According to r2SCAN meta-GGA, Mn$_3$Fe$_3$Sn$_2$ [P$\bar{6}$m2, no. 187] has a density of states within about 0.2 eV of the Fermi energy of 0.816 states/eV per atom, a degree of spin polarisation around E$_F$ of -34.12 % and a largest atomic spin magnetic moment of 3.117 Bohr magnetons.
According to DFT (PBEsol), cubic CsPbBr$_3$ (remark: without LO-TO splitting) has a highest optical phonon frequency at Γ of 94 cm^-1.
According to DFT (PBEsol), NbW$_4$MoC$_6$ [P$\bar{6}$m2, no. 187] has a volume of 10 Å^3/atom.
At the HSE06 hybrid DFT level, ScIn$_2$AlO$_6$ [R3, no. 146] shows a computed energy gap of 4.5 eV.
According to r2SCAN meta-GGA, Mg3ZnS4 [Pm-3m] (remark: without LO-TO splitting) has a highest optical phonon frequency at Γ of 315 cm^-1.
According to GFN1-xTB (tight binding), NbTi$_3$O$_8$ [P2/m, no. 10] (+0.5% isotropic strain within the (010) plane) has a computed energy gap of 0.0 eV.
At the HSE06 hybrid DFT level, a 2D slab of MoTeSe shows a computed lowest direct band-gap energy E$_{dir}$ of 0.701 eV.
At the r2SCAN meta-GGA level, ZrGeSi2O8 [C2/m] (+0.8% biaxial strain in the (001) plane) shows a maximum distance from Ge to its first-shell neighbors of 1.943 angstrom and a lattice strain Δd/d$_0$ of the (001) planes of -0.794 %.
At the optB88-vdW level, InSb [Cmcm] shows a ΔH$_f$ of 0.0 eV atom⁻¹. Experimentally, InSb (cubic, F-43m) has a formation enthalpy of -30.5 kJ/mol, or -0.158 eV/atom (298 K).
At the PET-OMat-S (machine-learned potential) level, ordered CuIn$_{0.5}$Al$_{0.5}$S$_2$ [I$\bar{4}$, no. 82] (+1% isotropic strain within the (001) plane) shows an energy relative to the unstrained structure of 0.957 meV per atom and an average in-plane stress (tensile positive) of 0.760 GPa.
At the HSE06@PBE level, KSbO$_3$ [Pnma, no. 62] (+1.2% isotropic strain within the (100) plane) (remark: doubtful: a single step from semilocal orbitals may not be sound here) shows a computed energy gap of 0.5 eV.
According to WC, PbZnSeTe [P3m1, no. 156] (remark: doubtful: it includes the strain energy of another functional's geometry) has a ΔH$_f$ of -0.3 eV atom⁻¹.
At the DFT (PBE) level, InScZnO$_4$ [R3m, no. 160] (remark: doubtful: it includes the strain energy of another functional's geometry) shows a ΔH$_f$ of -2.1 eV atom⁻¹.
According to PBE+D3, Mg$_4$CBr$_4$ [I4/mmm, no. 139] has an electron effective mass m* of 0.14 mₑ.
At the HSE06@PBE level, PtP$_2$SnSe$_6$ [C2, no. 5] (-1% [001] uniaxial strain) shows a computed energy gap of 1.0 eV.
At the DFT-LDA level, MgScGaO$_4$ [R3m, no. 160] (+1.5% [0001] uniaxial strain) shows an energy relative to the unstrained structure of 1.421 meV per atom and a σ (uniaxial, tension positive) of 2.739 GPa.
According to DFT (PBEsol), ordered Hf$_{0.75}$Zr$_{0.25}$S$_2$ [Pmm2, no. 25] has an electron effective mass m* of 0.46 mₑ.
At the r2SCAN meta-GGA level, spinel CdCr$_2$O$_4$ (ferromagnetic) shows a largest atomic spin magnetic moment of 2.918 Bohr magnetons.
At the SevenNet-0 (machine-learned potential) level, ordered Hf$_{0.5}$Zr$_{0.5}$N [P$\bar{3}$m1, no. 164] shows a volume of 12 Å^3/atom.
According to BLYP, NbN [Fm$\bar{3}$m, no. 225] has a volume of 11 Å^3/atom. In experiments on it, the volume is 10.50 Å³/atom (diffraction).
At the PET-OMat-S (machine-learned potential) level, CoPt$_3$Ni$_2$ [P2/m, no. 10] shows a volume of 13 Å^3/atom.
At the MACE-MPA-0 (machine-learned potential) level, Fe$_5$Co$_2$ [C2/m, no. 12] (remark: without LO-TO splitting) shows a highest optical phonon frequency at Γ of 278 cm^-1.
According to DFT (PBEsol), ordered PbS$_{0.2}$Te$_{0.8}$ [I4/mmm, no. 139] (under 3 GPa) has a volume of 30 Å^3/atom.
According to PBE+D3(BJ), hcp Cd (remark: doubtful) has a mean Fermi velocity ⟨v$_F$⟩ of 14.10 10⁵ m/s.
According to DFT (PBEsol), perovskite-type RbNbO$_3$ [Amm2, no. 38] (-1% isotropic strain within the (001) plane) has a computed lowest direct band-gap energy E$_{dir}$ of 2.955 eV.
According to DFT (PBE), ZrN [P$\bar{6}$m2, no. 187] has a density of states within about 0.2 eV of the Fermi energy of 0.755 states/eV per atom, a mean Fermi velocity ⟨v$_F$⟩ of 3.148 10⁵ m/s and a total energy with respect to the NaCl-type structure of 390.6 meV per atom.
According to MACE-MPA-0 (machine-learned potential), Cu$_4$SiP$_{10}$ [R3m, no. 160] has a lowest ω$_{opt}$(Γ) (< 0 if imaginary) of 85.34 cm^-1.
According to DFT (PBE), Cd4Se2STe [Pmm2] (+1.5% uniaxial strain along [100]) (remark: doubtful) has a directional harmonic mean hole mass ⟨1/m$_h$*⟩⁻¹ of 0.152 mₑ.
According to AM05, In$_2$Ag$_3$Sn$_2$ [C2/m, no. 12] has a ΔH$_f$ of 0.0 eV atom⁻¹.
At the DFT (PBE) level, Mn$_2$PtNi$_5$ [Pmmm, no. 47] (-1% [100] uniaxial strain) shows a computed energy gap of 0.0 eV.
At the PBE+D3(BJ) level, TiS$_2$ [P$\bar{3}$m1, no. 164] shows a bulk modulus of 47 GPa. In experiments on TiS2 (P-3m1), the bulk modulus is 45.9 GPa.
At the DFT (PBE) level, ordered AlP$_{0.5}$As$_{0.5}$ [R3m, no. 160] shows a C13 of 37.55 GPa, a C33 of 148.9 GPa and a C44 of 38.07 GPa.